When GdNaGe₃₈Se₈S₃₂ [P1̄] (pH: 7) is calculated with a Pourbaix diagram (r2SCAN, with tabulated energies of ions and oxides), the Gibbs free energy relative to the stable Pourbaix phases at 1.23 V and pH 7 is 5.37 eV/atom, the dissolved plus gaseous atom fraction on an O- and H-free basis (pH = 7, E = 1.23 V) is 100 % and the volume of oxygen-bearing solid decomposition products relative to the original volume at 1.23 V and pH 7 is 0.0.

We ran DFT-r2SCAN on VCrN₂ [P6₃/mmc] and found that its G-modulus is 232 GPa and its elastic modulus is 552 GPa.

We ran r2SCAN+rVV10 on In₂ONF [Ibca] and found that its E_f is -1.41 eV/atom.

When Cu₁₆Ti₃O [P3̄] is calculated with DFT-r2SCAN, the G-modulus is 34 GPa and the elastic modulus is 94 GPa.

We ran DFT-HSE06 on Si4O8Se [P1] and found that its theoretical energy gap is 2.77 eV.

We ran DFT-r2SCAN on Be₉Cu₂Pt [P4̄m2] and found that its E_f is -0.26 eV/atom.

When TiCa₂O₄ [Pbca] is calculated with DFT-r2SCAN, the E_f is -3.36 eV/atom.

We ran r2SCAN+rVV10 on SnScS₂Br [Pnma] and found that its G-modulus is 16 GPa and its elastic modulus is 40 GPa.

When Cu₂LaBa₂Si₂ [R3̄m] is calculated with r2SCAN+rVV10, the density ρ is 4.81 g/cc, the E_hull (compound itself excluded from the hull) is 32 meV per atom, the atomization energy per atom is 4.26 eV/atom and the DOS(EF) is 0.38 per eV per atom.

We ran DFT-r2SCAN on Pt₅HfSi [P4/mmm] and found that its E_f is -1.04 eV/atom.

When ordered BeSe₀.₅S₀.₅ [I4̄2d] is calculated with DFT-HSE06, the theoretical smallest direct gap is 3.67 eV, the theoretical band gap with SOC is 3.58 eV, the density ρ is 3.43 g/cc and the E_hull (compound itself excluded from the hull) is 10 meV per atom.

We ran DFT-r2SCAN on the (110) GaAg₂BSe₄ surface [I4̄] and found that its surface energy per unit area is 0.55 J m⁻².

When K2HfMo2O9 [P42/m] is calculated with r2SCAN+U+rVV10, the bulk modulus B is 18 GPa.

When Zr₂₄CaNa₉N₃₆ [Pm] is calculated with DFT-r2SCAN, the bulk modulus B is 133 GPa.

When Au2AlGe3As [Pmma] is calculated with DFT-r2SCAN, the density ρ is 7.89 g/cc, the E_hull (compound itself excluded from the hull) is 85 meV per atom, the atomization energy per atom is 3.67 eV/atom and the DOS(EF) is 0.15 per eV per atom.

We ran DFT-r2SCAN on SrBa₂H₄Cl₂ [I4/mmm] and found that its density ρ is 3.81 g/cc, its E_hull (compound itself excluded from the hull) is 13 meV per atom and its atomization energy per atom is 3.42 eV/atom.

When ZnNa₂SiSe₄ [I4̄2m] is calculated with r2SCAN+rVV10, the E_f is -0.94 eV/atom.

We ran DFT-r2SCAN on Al₂Ni₆Nb₃ [Im3̄m] and found that its net spin moment is 0.00 μB/atom.

When Ga₃In₅Zn₄S₁₆ [R3̄m] is calculated with DFT-r2SCAN, the shallow-donor binding energy in the hydrogenic effective-mass approximation is 24.0 meV, the hydrogenic donor radius is 21.6 Å and the total (electronic + ionic) dielectric constant ε0 for screening of a point charge is 13.8.

We ran DFT-r2SCAN on Al₄CO₄ [Cc] and found that its E_f is -2.50 eV/atom. Experimentally, Al4CO4 (Cmc21) has a formation enthalpy of -2303 kJ/mol, or -2.652 eV/atom (powder, 298.15 K, vapour pressure measurements).

We ran DFT-r2SCAN on Cs2TeI6 [Fm-3m] and found that its net spin moment is 0.00 μB/atom.

We ran DFT-r2SCAN on the (100) BiAgF₄ surface [P4/mmm] and found that its surface energy per unit area is 0.40 J m⁻².

We ran r2SCAN+rVV10 on OsCr₂₃O₇₂ [Pm] and found that its density ρ is 3.20 g/cc and its atomization energy per atom is 4.74 eV/atom.

We ran G0W0 from r2SCAN on Cd₃Ba₂O₅ [C2/m] (start: r²SCAN) and found that its lowest direct QP gap from one-shot GW starting from r2SCAN is 2.58 eV and its r2SCAN-based G0W0 direct–fundamental gap difference is 0.60 eV.